Computed values

Calculations on Tl2BaSe2 (space group P-3m1) with DFT-r2SCAN yield a clamped-ion permittivity ε<sub>∞</sub> computed with the r2SCAN functional of 6.94.
With DFT-PBEsol, we obtain for LaTh<sub>2</sub> (space group R-3m, #166) a ξ<sub>0</sub> (clean limit) of 124 nm, a λ × mean-squared phonon energy of 58 meV², a spread of SC gap Δ(k) over the FS of 43 %, a clean-limit London penetration depth of 55 nm and an Allen–Dynes logarithmic average frequency of 7.8 meV.
Calculations on LiMnAs (space group R-3m) with DFT-r2SCAN yield a highest hole effective mass in any crystal direction of 26.88 m_e, a splitting between the top two valence bands at the VBM of 0.00 eV, a minimum interband spacing to the next-higher band over near-edge electron states of 0.68 eV and a minimum splitting between the top two valence bands near the VBM of 0.00 eV.
Calculations on Cs<sub>2</sub>S<sub>2</sub>Se<sub>3</sub> (space group Cmc2<sub>1</sub>, #36) with r²SCAN+rVV10 yield a volume of 31.7 Å³ per atom.
With DFT-r2SCAN, we obtain for CsS<sub>3</sub>Ta (space group P6<sub>3</sub>mc, #186) a volume of 28.8 Å³ per atom.
Calculations on tetragonal scheelite bismuth vanadate with DFT-HSE06 yield a theoretical E<sub>g</sub> (direct) of 3.33 eV and a theoretical band gap in the presence of spin-orbit coupling of 3.05 eV.
Calculations on CsCl-type CuSc with anisotropic Eliashberg theory in PBEsol yield a critical temperature within the anisotropic Migdal–Eliashberg formalism of 0.5 K. Experimentally, it has a superconducting temperature of 0.47 K (CsCl type).
With DFT-r2SCAN, we obtain for CeNiPb (space group F-43m, #216) (temperature: 300) a maximum directional lattice thermal conductivity at room temperature from the Boltzmann transport equation with r2SCAN of 7.31 W m⁻¹ K⁻¹, a lattice contribution to the thermal conductivity along the least conducting axis at room temperature, calculated by solving the BTE with the r²SCAN functional of 7.31 W m⁻¹ K⁻¹, a r2SCAN Boltzmann-transport lattice thermal conductivity anisotropy (highest/lowest direction) at room temperature of 1.00, an isotropic average of the lattice thermal conductivity tensor at room temperature without isotopic disorder (phonon Boltzmann equation, r2SCAN meta-GGA) of 7.37 W m⁻¹ K⁻¹, an average phonon linewidth-to-frequency ratio at room temperature from the Boltzmann transport equation with r2SCAN of 0.9 % and a phonon MFP at 50% of cumulative κ<sub>L</sub> at room temperature from the Boltzmann transport equation with r2SCAN of 36.2 nm.
With DFT-r2SCAN, we obtain for Cd2Pb (space group Fm-3m) a theoretical band gap of 0.00 eV.
Calculations on BRh<sub>3</sub>Th (space group Pm-3m, #221) with DFT-r2SCAN yield an electrical resistivity due to phonon scattering at room temperature in the direction of highest conductivity, calculated with r²SCAN of 11.94 μΩ·cm, a resistivity ratio of the least conductive to the most conductive direction at the r2SCAN level of 1, an electrical resistivity due to phonon scattering at 77 K, calculated with Ziman's formula and the r2SCAN functional of 1.95 μΩ·cm, a r2SCAN phonon-limited TCR at room temperature of 0.377 % per K, a Drude mean free time of electrons at room temperature from the r2SCAN functional of 63.5 fs and a r2SCAN plasma frequency of 2.54 eV.
With DD-r²SCANH with spin-orbit coupling, we obtain for scheelite-type LuVO4 (space group I41/a) a theoretical band gap of 4.82 eV. In the lab, LuVO4 (I41/amd) shows a band gap of 3.87 eV (luminescence excitation spectra).
Calculations on CuOSeY (space group R-3m, #166) with DFT (LDA) yield a D<sub>calc</sub> of 6.53 g cm⁻³.
Calculations on CoGeTi (space group P-62m, #189) with DFT-r2SCAN yield a D<sub>calc</sub> of 7.27 g cm⁻³, an E<sub>compound</sub> − E<sub>competing</sub> phases of -16 meV/atom, a cohesive energy E<sub>c</sub> of 5.00 eV atom⁻¹ and a total density of states (TDOS) at E<sub>F</sub> of 0.29 per eV per atom.
Calculations on Cd<sub>12</sub>Hg<sub>2</sub>La<sub>2</sub>Zn<sub>3</sub> (space group C2/m, #12) with DFT-r2SCAN yield a D<sub>calc</sub> of 9.00 g cm⁻³, an E<sub>compound</sub> − E<sub>competing</sub> phases of 34 meV/atom, a cohesive energy E<sub>c</sub> of 1.60 eV atom⁻¹ and a total density of states (TDOS) at E<sub>F</sub> of 0.27 per eV per atom.
With r²SCAN with independent particles and HSE06's gap, where absorption reaches 1 per μm, we obtain for Sn3O4 (space group Pccn) (remark: 0.63 eV above the gap) an E(α = 1 μm⁻¹) of 3.36 eV.
Calculations on AlBe<sub>2</sub>MgN<sub>3</sub> (space group P6<sub>3</sub>mc, #186) with DFT-r2SCAN yield a ΔE<sub>f</sub> of -1.29 eV atom⁻¹.